First-principles data

Crystal & Space group & System & measured & Theory & Remark & Result \\
\hline
Mg3SSeTe & P3m1, trigonal & (11-20) surface plane, 8.6 Å film & - & r2SCAN meta-GGA & doubtful: it includes the strain energy of another functional's geometry & specific surface energy 0.43 J/m^2 \\
RbKCu2O4 & Amm2, orthorhombic & - & - & MACE-MPA-0+D3(BJ) (machine-learned potential) & doubtful: it relaxed to a cell whose proportions differ from the given one's by over 8% & Voigt–Reuss–Hill shear modulus 16.89 GPa; Hill-averaged Young's modulus 44.29 GPa; polycrystalline Poisson's ratio ν (Hill average) 0.311; longitudinal sound velocity v_l (polycrystalline) 4.123 km s⁻¹; transverse acoustic velocity v_T in polycrystalline form 2.160 km s⁻¹; Debye temperature derived from elastic moduli 274.0 K \\
AlGaMgO4 & R3m, rhombohedral & neutral O vacancy (next to 3 Ga), 28-atom cell & - & HSE06@PBE & - & calculated maximum gap around the Fermi energy 3.263 eV; calculated HOMO-LUMO gap 3.263 eV \\
InGa3Sb4 & P-43m & - & - & PET-OMat-S (machine-learned potential) & - & Voigt–Reuss–Hill shear modulus 24.74 GPa; Hill-averaged Young's modulus 62.14 GPa; highest Γ-point phonon frequency of the simulation cell 200.1 cm-1; mixing energy relative to InSb and GaSb in the F-43m structure 12.33 meV/atom; polycrystalline Poisson's ratio ν (Hill average) 0.256; theoretical Vickers hardness (H_v, empirical model) 3.736 GPa \\
ZrCuSiAs & P4/nmm, tetragonal & (100) surface plane, 7.3 Å film & - & SevenNet-l3i5 (machine-learned potential) & - & specific surface energy 1.37 J/m^2 \\
bcc elemental tantalum & - & (111) surface plane, 4.7 Å film & work function 4 eV (single crystal, (111) face, linear temperature fit extrapolated to 0 K, thermionic emission) & DFT (PBE) & - & WF 3.71 eV \\
MgCdTe2 & R3m & (11-20) surface, 6.9 Å film & - & PET-OMAD-S (machine-learned potential) & - & specific surface energy 0.32 J/m^2 \\
orthorhombic tridymite (silicon(IV) oxide) & C222_1, orthorhombic & - & volume 15.08 Å³/atom (diffraction) & PET-OMat-S (machine-learned potential) & - & volume per atom 15.6 Å³/atom \\
SnSi5C6 & P3m1, trigonal & N incorporated on the C sublattice (site 6 of 6), 16.7% N & - & DFT-LDA & doubtful: the moment doesn't fit the electron count, so bands are partly filled on this k-mesh & total magnetization of the cell 0.571 μ_B; maximum local spin moment 0.085 μ_B \\
CoAg & R-3m, rhombohedral & (10-10) surface plane, 4.7 Å film & - & PET-OMat-S (machine-learned potential) & - & specific surface energy 1.03 J/m^2 \\
AgPb4O4Cl & P4/n, tetragonal & 2D form, 2 layers & - & optB88-vdW & - & electron affinity 3.05 eV \\
KH2P & P2_1/m, monoclinic & - & - & DFT (PBE) & - & ε(0) 6.9 \\
In2NAs & P3m1, trigonal & (11-20) surface plane, 5.8 Å film & - & DFT (PBEsol) & - & IP 4.97 eV \\
aluminium hydride & Pnnm, orthorhombic & neutral Cu at an interstitial site, 48-atom cell & undoped AlH3 (R-3c): optical gap 3.72 eV (powder, UV-vis diffuse reflectance absorption edge) & DFT (PBEsol) & - & calculated maximum gap around the Fermi energy 2.188 eV; calculated HOMO-LUMO gap 0.000 eV \\
CrO3 & Ama2 & N substituting for O (site 2 of 3), 4.17% N & - & r²SCAN+rVV10 & - & lattice constant a 5.703 Å; b-axis lattice constant 8.268 Å; c-axis length 4.646 Å; mean nearest-neighbor distance d_NN of the dopant site 1.613 Å; relative change in mean atomic volume -0.291 % \\
ordered AlAs0.875Sb0.125 & C2, monoclinic & - & - & r²SCAN+rVV10 & doubtful: it includes the strain energy of another functional's geometry & ΔE_f -0.55 eV/atom \\
SnCuO2 & Cm, monoclinic & 2D form, 2 layers & - & DFT-LDA & - & cleaving energy 0.41 J/m^2 \\
1T-iron dichloride & - & 2D form, 4 layers & - & PW91 & - & DOS near E_F (about ±0.2 eV) 0.763 states/eV per atom; degree of spin polarisation around E_F -100 %; maximum local spin moment 3.531 μ_B \\
arsenic & Cmce, orthorhombic & 2D form, 3 layers & - & rev-vdW-DF2 & - & cleaving energy 0.54 J/m^2 \\
WSSe & R3m & sheet, 1 layer & - & PBE+rVV10L & doubtful & electron affinity 3.29 eV \\
In2Ga3AlN6 & Pm, monoclinic & neutral In-on-Ga antisite (site 1 of 3), 24-atom cell & - & DFT (PBE) & - & mean outward relaxation of the nearest neighbours around the defect 0.134 Å; maximum atomic displacement in the host lattice 0.149 Å \\
GeSi2N4 & Pm & C substituting for N (site 5 of 8), 1 in 16 & - & DFT (PBEsol) & - & lattice constant a 7.779 Å; b-axis lattice constant 2.985 Å; c-axis length 7.808 Å; average distance from the dopant site to its 3 nearest neighbors 1.823 Å; relative change in mean atomic volume 1.283 % \\
Li2RuSb2 & Cmcm & Sn substituting for Sb, 12.5% Sn & - & DFT-LDA & - & DOS near E_F (about ±0.4 eV) 0.505 states/eV per atom \\
fluorite europous fluoride & - & (111) surface plane, 10.0 Å film & - & DFT (PBEsol) & - & mean nearest-neighbor separation 2.464 Å; extent of the slab's atomic coordinates along the surface normal 8.170 Å; closest atom–atom distance 2.462 Å \\